DFT results

Q: What does r2SCAN give for a neutral germanium-on-silicon antisite defect (Ge_Si) in Ge2SiC (P-4m2, #115) (supercell of 32 atoms)?
A: The mean outward shift of the defect site's first shell of neighbours is 0.030 Å and the largest shift of a host atom is 0.030 Å.

Q: What does LDA give for a sheet of BiInSe3 (R3m) (1 layer)?
A: The hole mass (harmonic mean over directions) is 0.422 m_e.

Q: What does r2SCAN give for the (11-20) surface of Ga4AlP2As3 (R3m) (7.9 Å film)?
A: The electron affinity is 4.1 eV.

Task: estimate the PBEsol result for Se substituting for As in Ga2PAs (Cm) (under -0.75% of biaxial strain in the (11-20) plane ({110} on the underlying cubic axes), 25% Se).
Answer: theoretical widest gap near the Fermi level 0.525 eV and theoretical gap between filled and empty levels 0.000 eV
Experimentally, undoped Ga2PAs (alloy, F-43m) has a band gap of 2.0 eV (300 K).

Q: What does PBE give for In3PSb2 (11-20) (P3m1, #156) (4.5 Å thick)?
A: The ionization energy is 4.8 eV.

Q: What does PBEsol give for a neutral Ge vacancy in SnGeTe2 (P4/mmm) (32-atom cell, from the pure elements) (remark: doubtful)?
A: The formation energy is 0.2 eV.

Task: estimate the GW (G₀W₀@PBE) result for zinc-blende GaAs (F-43m).
Answer: theoretical band gap 1.3 eV
Experiment gives GaAs (F-43m) a band gap of 1.43 eV (bulk).

Task: estimate the HSE06@PBE result for ordered Mg0.5Zn0.5Se (10-10) (P6_3mc, #186) (3.6 Å thick).
Answer: theoretical band gap 3.4 eV

Task: estimate the LDA result for PdSnCd2Li4 (P4/mmm, #123).
Answer: density of states within about 0.4 eV of the Fermi level 0.287 states/eV per atom

Q: What does PBEsol give for L12 Al3Ti (Pm-3m, #221)?
A: The density of states within about 0.4 eV of the Fermi level is 0.539 states/eV per atom.

Q: What does LDA give for neutral hydrogen in an interstitial position (H_i) in ordered Mo0.5W0.5Se2 (P-6m2, #187) (24-atom supercell, referenced to the pure elements) (remark: doubtful: it includes the strain energy of another functional's geometry)?
A: The formation energy is 0.8 eV.

Q: What does PBE give for AlNi (11-20) (R-3m, #166) (5.5 Å thick)?
A: The mean distance to the nearest neighbour is 2.433 Å, the distance between the film's outermost nuclei is 4.252 Å and the shortest distance between two atoms is 2.368 Å.

Task: estimate the HSEsol result for a 2D form of BN.
Answer: ionization energy 6.7 eV

Q: What does HSE06+D3(BJ)-ATM give for a sheet of GaTeCl (Pnnm) (3 layers)?
A: The theoretical smallest direct gap is 3.259 eV.

Q: What does PBE give for ordered WGe0.5Si1.5 (Imma, #74)?
A: The volume is 14 Å³ per atom.

Q: What does PBEsol give for substitutional phosphorus on the germanium site (P_Ge) (site 3 of 3) in ordered Ge0.375Si0.625 (P3m1, #156) (1 of 12 replaced)?
A: The lattice constant a is 3.883 Å, the lattice constant c is 12.72 Å, the mean distance from the doped site to its 4 nearest neighbours is 2.367 Å and the change in volume per atom is -0.779 %.

Task: estimate the PBEsol result for substitutional boron on the sulfur site (B_S) in ordered PbTe0.5S0.5 (R-3m, #166) (1 of 7 replaced).
Answer: lattice constant a 4.332 Å, lattice constant c 21.05 Å, mean distance from the doped site to its 6 nearest neighbours 2.728 Å and change in volume per atom -2.676 %

Task: estimate the BLYP+D3(BJ) result for ordered Cd0.5Zn0.5Te (100) (Pmn2_1, #31) (6.8 Å thick).
Answer: theoretical smallest direct gap 2.086 eV

Task: estimate the SevenNet-0 (machine-learned potential) result for rocksalt SrS (110) (Fm-3m, #225) (16.9 Å thick).
Answer: surface energy 0.8 J/m²

Task: estimate the HSE06 result for NbAlO4 (Pbcn, #60).
Answer: theoretical widest gap near the Fermi level 4.162 eV and theoretical gap between filled and empty levels 4.162 eV

Q: What does r2SCAN give for the (11-20) surface of GaAl2Sb3 (P3m1) (4.3 Å film)?
A: The surface energy is 0.5 J/m².

Q: What does PBEsol give for neutral hydrogen in an interstitial position (H_i) in Al6NbTi (C2/m, #12) (supercell of 24 atoms)?
A: The density of states within about 0.4 eV of the Fermi level is 0.264 states/eV per atom.

Task: estimate the PBE+D3(BJ) result for ordered MoS1.25Te0.25Se0.5 (Pm, #6).
Answer: mean distance from Se to its 3 nearest neighbours 2.526 Å and mean distance from Te to its 3 nearest neighbours 2.696 Å

Q: What does revPBE give for SiC (11-20) (R3m, #160) (6.2 Å thick)?
A: The work function is 4.6 eV.
When SiC (phase not stated) is measured, the work function is 3.5 eV (effective Richardson value, thermionic emission).